Simulation summary

Compound; Space group; Case; Theory; Remark; Result; expt.
antifluorite Mg2Sn; -; -; DFT-r2SCAN; -; volume per atom 26 A^3/atom; volume = 25.73 Å³/atom (diffraction)
TaWSe4; C2/m; -; WC; doubtful: it includes the strain energy of another functional's geometry; ΔEf -0.7 eV/atom; -
Cu3Sn; P63/mmc; (0001) surface, film thickness 8.4 Å; revPBE+D3(BJ); -; electron work function 4.5 eV; -
CsK2TeH; P4/mmm; -; DFT-PBEsol; doubtful: the cell and its end members may not have kept one structure; mixing enthalpy with respect to Pm-3m K3TeH and Pm-3m Cs3TeH 35.34 meV atom⁻¹; -
orthorhombic GeSe; -; -; DFT-r2SCAN; -; calculated E_gap 0.8 eV; band gap = 1.2 eV (optical)
Sn3PbSe2S2; P4/mmm; -; DFT-PBEsol; doubtful: the cell and its end members may not have kept one structure; mixing enthalpy with respect to Pm-3m Sn3PbSe4 and Pm-3m Sn3PbS4 17.11 meV atom⁻¹; -
TaMoS2Se2; P3m1; P_S defect (next to 3 Ta), 1 in every 8 substituted; SevenNet-l3i5 (machine-learned potential); doubtful: it includes the strain energy of another functional's geometry; ΔE_sub 1.3 eV; -
Mg3CdH2F6; C2/m; -; HSE06@PBE; -; calculated E_gap 6.5 eV; -
MoNbS2Se2; P-6m2; V_Mo^× defect, 24-atom simulation cell; PBE+D3(BJ); -; "average outward displacement of the defect's nearest neighbors 0.054 Å; max. displacement of host atoms 0.069 Å"; -
Mg2GeSiN4; Pc; S_N defect (site 3 of 4), 1 in every 16 substituted; DFT-PBE; doubtful; ΔE_sub 3.2 eV; -
Nb2AsP; Imm2; (100) surface, film thickness 6.7 Å; DFT-PBEsol; -; mean density of states in a window of roughly ±0.2 eV centred on EF 0.661 states/eV per atom; -
Hf7ZrCN7; P1; -; DFT-PBE; -; mean density of states in a window of roughly ±0.4 eV centred on EF 0.231 states/eV per atom; -
ZrPtGe2; Pmn21; Zr_i^× defect, 32-atom simulation cell; DFT-r2SCAN; -; mean density of states in a window of roughly ±0.4 eV centred on EF 0.389 states/eV per atom; -
WMoS2Te2; Cm; atomically thin sheet, 1 ML; r2SCAN+D3(BJ); -; valence band maximum below the vacuum level 5.2 eV; -
Sc3BIn; R-3m; -; PW91; -; volume per atom 21 A^3/atom; Sc3BIn (Pm-3m): volume = 18.96 Å³/atom (diffraction)
MgZnO2; R3m; (11-20) surface, film thickness 4.9 Å; DFT-r2SCAN; -; "average nearest-neighbor distance ⟨dNN⟩ 1.887 Å; slab thickness d between the centres of the outermost atoms 3.219 Å; minimum distance between any two atoms 1.847 Å"; -
GeBiSb3Te7; P3m1; V_Te^× defect (site 1 of 7), 36-atom simulation cell; PBE0@PBE; -; "calculated largest energy gap near the Fermi level 0.803 eV; calculated HOMO-LUMO gap 0.803 eV"; -
Ta2NbN3; P-6; O_N defect, 1 in every 18 substituted; MACE-MPA-0 (machine-learned potential); -; ΔE_sub -1.2 eV; -
GeSiO4; P-421m; Si_Ge^× defect, 24-atom supercell, referenced to the pure elements; MACE-MPA-0+D3(BJ) (machine-learned potential); -; formation enthalpy -2.9 eV; -
InGaPAs; Cm; Si substituting for P (next to 2 Ga and 2 In), 11.1% Si; DFT-PBE; -; "cell length a 13.72 Å; lattice parameter b 4.121 Å; unit-cell parameter c 11.76 Å; ⟨d⟩ from the doped site to its 4 NNs 2.507 Å; atomic volume change ΔΩ/Ω0 0.209 %"; -
WTiC2; R-3m; (10-10) surface, film thickness 4.4 Å; DFT-PBEsol; -; mean density of states in a window of roughly ±0.2 eV centred on EF 0.435 states/eV per atom; -
InGa2P3; Imm2; -; DFT-PBEsol; -; "cell length a 3.937 Å; lattice parameter b 11.83 Å; unit-cell parameter c 5.595 Å; mass density 4.425 g/cm³; average nearest-neighbor distance ⟨dNN⟩ 2.381 Å; minimum distance between any two atoms 2.353 Å"; -
MgCd2ZnS4; P3m1; (11-20) surface, 10.0 Å film; DFT-HSE06; -; calculated E_gap 3.2 eV; -
PbCaH4; Pmn21; -; DFT-PBEsol; -; ΔEf -0.1 eV/atom; -
HfZr2N3; P2/m; N_i^× defect, 24-atom simulation cell; DFT (LDA); -; mean density of states in a window of roughly ±0.4 eV centred on EF 0.268 states/eV per atom; -
Mg2Zn4S3Te3; P3m1; V_Te^× defect (site 3 of 3), 36-atom simulation cell; DFT-PBEsol; -; "average outward displacement of the defect's nearest neighbors -0.384 Å; max. displacement of host atoms 0.640 Å"; -
LaPt2Si2; P4/nmm; -; PET-OMat-S (machine-learned potential); -; ΔEf -1.1 eV/atom; -
SnGeO4; P-421m; -; DFT-HSE06; -; "calculated largest energy gap near the Fermi level 2.861 eV; calculated HOMO-LUMO gap 2.861 eV"; -
InB3N4; P-43m; -; PET-OMAD-S (machine-learned potential); -; volume per atom 8 A^3/atom; -
monoclinic HfO2; -; (001) surface, film thickness 7.8 Å; DFT-PBEsol; -; conduction band minimum below the vacuum level 3.1 eV; HfO2 (phase not stated): electron affinity = 2.7 eV
Zn2PI; R3m; atomically thin sheet, 3 layers thick; PBE+D3(BJ); -; "average nearest-neighbor distance ⟨dNN⟩ 2.405 Å; thickness excluding van der Waals radii 18.04 Å; mean interlayer distance 7.114 Å"; -
thortveitite-type Cd2As2O7; -; -; HSE06@PBE; -; calculated lowest direct bandgap 3.536 eV; -